Crystal	Space group	System	Method	Remark	Result	expt.
TeSe3	P3121, #152	-	PBE+D3(BJ)	doubtful	lattice constant a 8.281 angstrom; length of lattice vector c 5.353 angstrom	-
Pb2WO5	C2/m	Ta substituting for W, 1 in 4	DFT (r2SCAN)	-	lattice constant a 13.94 angstrom; cell parameter along the b axis 5.790 angstrom; length of lattice vector c 7.317 angstrom; mean distance between the dopant and its 4 nearest neighbours 1.855 angstrom; relative change in volume per atom -2.930 %	-
InCa2N	Cmcm, #63	carbon at the nitrogen position, 25% C	DFT-PBE	-	lattice constant a 3.545 angstrom; cell parameter along the b axis 20.58 angstrom; length of lattice vector c 5.031 angstrom; mean distance between the dopant and its 6 nearest neighbours 2.520 angstrom; relative change in volume per atom 2.179 %	-
SrAgSF	P4/nmm	-	DFT (r2SCAN)	-	lattice constant a 4.070 angstrom; length of lattice vector c 9.110 angstrom; D_calc 5.425 g/cm3; average nearest-neighbor distance 2.585 angstrom; min. internuclear distance 2.480 angstrom	a = 4.059 Å
tetragonal WSi2	I4/mmm	Ta substituting for W, under -3.6% of biaxial strain in the (001) plane, 1 in 9	DFT-PBEsol	-	lattice constant a 3.089 angstrom; length of lattice vector c 7.997 angstrom; mean distance between the dopant and its 10 nearest neighbours 2.587 angstrom; relative change in volume per atom 0.508 %	-
HfSTe	-	isolated sheet	DFT-PBE	-	lattice constant a 3.792 angstrom; average nearest-neighbor distance 2.668 angstrom; thickness d from the bottommost to the topmost atom 3.217 angstrom; average nearest-neighbor distance around S (CN = 3) 2.549 angstrom	-
ordered Si0.875Ge0.125	P-43m, #215	arsenic at the germanium position, 1 in 4	DFT (r2SCAN)	-	lattice constant a 5.469 angstrom; mean distance between the dopant and its 4 nearest neighbours 2.431 angstrom; relative change in volume per atom -0.339 %	-
K3Au3Sb2	R-3m	Se substituting for Sb, 1 in 8	DFT-PBE	-	lattice constant a 6.379 angstrom; length of lattice vector c 21.59 angstrom; mean distance between the dopant and its 3 nearest neighbours 2.707 angstrom; relative change in volume per atom -1.018 %	-
TaScC2	R-3m, #166	-	DFT-PBE	-	lattice constant a 3.198 angstrom; length of lattice vector c 15.90 angstrom; D_calc 8.841 g/cm3; average nearest-neighbor distance 2.251 angstrom; min. internuclear distance 2.229 angstrom	-
AlBNSb	R3m, #160	-	DFT-PBEsol	-	lattice constant a 3.395 angstrom; length of lattice vector c 17.34 angstrom; D_calc 4.994 g/cm3; average nearest-neighbor distance 1.842 angstrom; min. internuclear distance 1.566 angstrom	-
PbAu2Ca2	P4/mbm, #127	-	DFT (LDA)	-	lattice constant a 7.829 angstrom; length of lattice vector c 3.768 angstrom	a = 8.038, c = 3.825 Å (293 K, diffraction)
antifluorite diiridium phosphide	-	tellurium at the phosphorus position, 1 in 8	DFT (r2SCAN)	-	lattice constant a 5.620 angstrom; mean distance between the dopant and its 8 nearest neighbours 2.542 angstrom; relative change in volume per atom 3.436 %	-
brucite-type H2ZnO2	-	-	PBE+D3(BJ)	-	lattice constant a 3.219 angstrom; length of lattice vector c 4.546 angstrom; D_calc 4.046 g/cm3; average nearest-neighbor distance 1.203 angstrom; average nearest-neighbor distance around Zn (CN = 6) 2.127 angstrom	a = 3.19, c = 4.645 Å (brucite type), density 4 g/cm³ (CdI2 type (C6), high-pressure form, powder, synthesised above 120 kbar at 400 C)
ordered Mg0.5Zn0.5Se	P63mc, #186	-	DFT-PBE	-	lattice constant a 4.148 angstrom; length of lattice vector c 13.56 angstrom	-
hafnium nitride	P63/mmc, #194	-	DFT-PBEsol	-	lattice constant a 3.119 angstrom; length of lattice vector c 5.382 angstrom; D_calc 14.10 g/cm3; average nearest-neighbor distance 2.248 angstrom; min. internuclear distance 2.248 angstrom	HfN (NaCl type, Fm-3m): density 13.8 g/cm³ (X-ray density)
ordered Sn1.5GeSi0.5N4	Pm, #6	-	DFT (r2SCAN)	-	lattice constant a 8.366 angstrom; cell parameter along the b axis 3.216 angstrom; length of lattice vector c 8.435 angstrom; conventional unit cell angle β 119.6 degrees	-
MoNb3N4	Pmm2, #25	antimony at the niobium position (site 3 of 3), 8.33% Sb	DFT (r2SCAN)	-	lattice constant a 2.940 angstrom; cell parameter along the b axis 5.801 angstrom; length of lattice vector c 5.092 angstrom; mean distance between the dopant and its 6 nearest neighbours 2.386 angstrom; relative change in volume per atom 1.834 %	-
ordered W0.5Mo0.5S0.5Se1.5	P3m1, #156	tellurium at the selenium position (site 1 of 3), 1 in 12	rev-vdW-DF2	-	lattice constant a 3.282 angstrom; length of lattice vector c 12.99 angstrom; mean distance between the dopant and its 3 nearest neighbours 2.714 angstrom; relative change in volume per atom 1.631 %	-
ordered W0.75Mo0.25Se2	P-6m2, #187	arsenic at the selenium position (site 1 of 4), 1 in 24	PBE+D3(BJ)	-	lattice constant a 3.281 angstrom; length of lattice vector c 25.30 angstrom; mean distance between the dopant and its 3 nearest neighbours 2.531 angstrom; relative change in volume per atom -0.639 %	-
NaTlF2	R-3m, #166	manganese at the sodium position, 1 in 7	DFT-PBEsol	-	lattice constant a 3.391 angstrom; length of lattice vector c 19.31 angstrom; mean distance between the dopant and its 6 nearest neighbours 2.088 angstrom; relative change in volume per atom -1.358 %	-
CsLiTeO4	I-4	-	DFT-PBE	-	lattice constant a 6.034 angstrom; length of lattice vector c 8.210 angstrom	-
Ni2MnGe2	Cmcm, #63	-	DFT (LDA)	doubtful: a label or description may not fit the structure that was computed	lattice constant a 3.961 angstrom; cell parameter along the b axis 6.670 angstrom; length of lattice vector c 9.616 angstrom; D_calc 8.304 g/cm3; average nearest-neighbor distance 2.309 angstrom; min. internuclear distance 2.250 angstrom	-
silver copper sulfide	Cmcm, #63	zinc at the copper position, 25% Zn	DFT-PBE	-	lattice constant a 3.949 angstrom; cell parameter along the b axis 6.754 angstrom; length of lattice vector c 8.947 angstrom; mean distance between the dopant and its 3 nearest neighbours 2.380 angstrom; relative change in volume per atom 2.992 %	-
TaTiSi4	P21/m, #11	-	DFT-PBE	-	lattice constant a 7.130 angstrom; cell parameter along the b axis 3.597 angstrom; length of lattice vector c 7.131 angstrom; D_calc 6.398 g/cm3; average nearest-neighbor distance 2.520 angstrom; conventional unit cell angle β 104.4 degrees	-